Computed values

| formula | space group | system | functional | atomic volume [Å3/atom] | observed |
|---|---|---|---|---|---|
| SnSc2S2Te2 | I-4m2 | - | DFT-PBE | 26.8 | - |
| Ca2InTaO6 | P4/mmm | - | SevenNet-0 (machine-learned potential) | 13.7 | - |
| In4N3P | P3m1 | - | GFN1-xTB (tight binding) | 19.6 | - |
| MgAl | Fd-3m | - | WC | 19.1 | - |
| CaMgW2Se8 | I-4 | - | DFT-PBEsol | 26.0 | - |
| RuNi | R-3m | +0.8% biaxial strain parallel to (0001) | DFT-PBE | 12.6 | - |
| Co3Fe | C2/m | -1.2% biaxial strain in the (001) plane | DFT-PBEsol | 10.5 | - |
| CuAu-ordered GaAlN2 | - | - | DFT (LDA) | 10.7 | - |
| SiGe3O8 | Immm | -3% biaxial strain parallel to (001) | PBEsol+D3 | 8.6 | - |
| CrB-type CuZr | - | -3% biaxial strain parallel to (100) | DFT-r2SCAN | 17.1 | - |
| CdSnPSb | R3m | - | PET-OMAD-S (machine-learned potential) | 29.7 | - |
| Fe3Cu4In | Pmmm | - | DFT-PBEsol | 12.4 | - |
| BAlN2 | P3m1 | - | PET-MAD-S 1.6 (machine-learned potential) | 8.2 | - |
| gahnite (ZnAl2O4) | - | - | DFT-PBE | 9.8 | volume 9.44 Å³/atom (diffraction) |
| CSi7 | R3 | -1% [11-20] uniaxial strain | GFN1-xTB (tight binding) | 17.3 | - |
| Ta2O5 | Cmmm | -2% biaxial strain parallel to (100) | PET-MAD-S 1.6 (machine-learned potential) | 13.4 | unstrained Ta2O5 (Pmmm): volume 12.73 Å³/atom (diffraction) |
| Sn2PbSi | Pmm2 | -1.5% biaxial strain parallel to (001) | LAK | 34.2 | - |
| PNbO4 | Cmmm | - | DFT-r2SCAN | 9.5 | - |
| AgTe2Se | I4/mmm | - | WC | 25.6 | - |
| SbVBr8 | P2 | -3% biaxial strain parallel to (010) | DFT (LDA) | 27.5 | - |
| Br2Cl3F3 | Cm | - | PBE+D3(BJ) | 23.3 | - |
| ZrSiO4 | F-43m | - | rigid-ion Morse (force field) | 24.4 | ZrSiO4 (I41/amd): volume 10.91 Å³/atom (diffraction) |
| W3Hf5Si6Ge2 | Pmm2 | - | LAK | 17.2 | - |
| MoPb2 | P6222 | - | DFT-r2SCAN | 22.1 | - |
| Y3In4AlN8 | C222 | +3% [100] uniaxial strain | MACE-MPA-0+D3(BJ) (machine-learned potential) | 13.1 | - |
| Pd2NiAg2Cu7 | Pmm2 | - | MACE-MPA-0 (machine-learned potential) | 13.5 | - |
| Mn2NiCd | P4/mmm | - | DFT-PBE | 15.1 | - |
| TiMoN2 | P-3m1 | P-3m1 ordering, 25% unlike pairs | MACE-MPA-0 (machine-learned potential) | 9.9 | - |
| ZrTiN2I2 | Pmm2 | -0.8% uniaxial strain along [100] | optB88-vdW | 22.9 | - |
| SrCaCu2Se4 | P4/mmm | -1.5% biaxial strain parallel to (100) | MACE-MPA-0 (machine-learned potential) | 23.7 | - |
| InCuSn | I4/mmm | - | PBEsol+D3(BJ) | 19.8 | - |
| B2 LiMg | Pm-3m | - | PET-MAD-S 1.6 (machine-learned potential) | 20.2 | - |